DFT results

When HMo4N2 (R3m) is calculated with DFT-PBEsol, the net magnetization is 0.00 μB/atom.

When BaZrS3 (P63/mmc) is calculated with r²SCAN+U, the mass density is 4.17 g cm⁻³ and the decomposition energy ΔE_d (compound minus competing phases) is 44 meV atom⁻¹.

We ran Boltzmann equation in r²SCAN+rVV10 on Re2S3Se (P-1) and found that its coherence fraction κ_C/(κ_P + κ_C) at 300 K from r2SCAN BTE calculations is 0.00 %, its mean fractional phonon linewidth ⟨Γ/ω⟩ at T = 300 K from vdW-corrected r²SCAN is 0.3 % and its lattice thermal conductivity (κ_xx + κ_yy + κ_zz)/3 at 300 K (r2SCAN, BTE) is 34.85 W/m-K.

We ran DFT-r2SCAN on Mn2CoB2 (Cmmm) and found that its net magnetization is 1.39 μB/atom.

When BeO8P2Sn (C2) is calculated with DFT-r2SCAN, the modulus of rigidity (G) is 62 GPa and the tensile modulus is 150 GPa.

When Ca3LiMg5P5S (P3m1) is calculated with r²SCAN with independent particles and G0W0's gap, at long wavelengths, the IPA birefringence Δn(0) in the static limit is 0.029 and the n(0) (IPA) is 2.43.

When Au3P6Si3Sn2 (I-43m) is calculated with r²SCAN+rVV10, the modulus of rigidity (G) is 42 GPa and the tensile modulus is 111 GPa.

We ran DFT-HSE06 on Bi2O5Ti (Cmc21) and found that its volume per atom is 16.0 A^3/atom.

When NiO3Pd (R-3) (start: r²SCAN) is calculated with G₀W₀@r²SCAN, the QP gap E_g from r2SCAN-based G0W0 is 2.00 eV, the G0W0/r2SCAN lowest spin-allowed direct bandgap is 2.07 eV, the spin splitting of the conduction band edge (r2SCAN+G0W0) is 0.00 eV and the VBM spin splitting from G0W0 with an r2SCAN starting point is 0.00 eV.

When Cr5CuS8 (F-43m) is calculated with DFT-r2SCAN, the formation enthalpy is -0.95 eV atom⁻¹.

When HfO2 (P21/c) is calculated with r²SCANh, the volume per atom is 11.6 A^3/atom. In the lab, HfO2 (Fm-3m) shows a volume of 11.15 Å³/atom (diffraction).

We ran r²SCAN+rVV10 on the (10-10) face of NaNbTe2 (P63/mmc) and found that its ionisation energy is 4.42 eV.

When B11Be5FLa4O27 (P1) is calculated with r²SCAN+rVV10, the modulus of rigidity (G) is 122 GPa and the tensile modulus is 295 GPa.

When O4RuV (Pc) (double counting: fixed, bands: r2scan, kelvin: 600) is calculated with r²SCAN+DMFT at 600 K with a fixed double counting, paramagnetic, with an assumed rate for phonons (remark: with mostly assumed scattering), the paramagnetic-state electrical resistivity at 600 K from dynamical mean-field theory is 287 uOhm cm.

When Mn3NbO8 (P1) is calculated with DFT-HSE06 (remark: the magnetic order is undecided), the maximum local magnetic moment is 3.27 μB, the μ_0M_s is 0.20 T and the energy by which FM order is favored over the best competing order is -12 meV per magnetic atom.

We ran DFT-r2SCAN on AgO6ScSi2 (C2/c) and found that its formation enthalpy is -2.82 eV atom⁻¹.